Computed values

compound & symmetry & method & remark & result & experiment \\
\hline
CaAuP & P63/mmc & SevenNet-l3i5 (machine-learned potential) & - & volume 21.4 Å³/atom & volume = 20.47 Å³/atom (diffraction) \\
Ta5MoSi2 & P-4m2 & r²SCAN & doubtful & room-temperature resistivity 144.6 uOhm cm & - \\
tetragonal SnS$_2$ & I4/mcm & PBEsol & - & volume 21.7 Å³/atom & - \\
tetragonal ordered BaMg$_2$PSb$_{0.5}$As$_{0.5}$ & I4mm & SevenNet-l3i5 (machine-learned potential) & without LO-TO splitting & highest optical phonon frequency at Γ 359 cm^-1 & - \\
rhombohedral Pb$_3$SnS$_3$Se & R3m & PBEsol & - & lowest ω$_{opt}$(Γ) (< 0 if imaginary) 29.63 cm^-1 & - \\
tetragonal Co$_2$TiAl & P4/mmm & GAM & - & magnetization M 0.25 Bohr magnetons per atom & Co2TiAl (L2_1 Heusler, Fm-3m): saturation moment per atom = 0.185 μB \\
stannite Zn2CuInS4 & I-42m & PBEsol & - & Γ-point frequency of the computational cell's topmost phonon branch 333.6 cm^-1 & - \\
La2Lu3ZrGa4 & C222 & PBEsol & - & average nearest-neighbor distance around Zr (CN = 8) 2.996 Å & - \\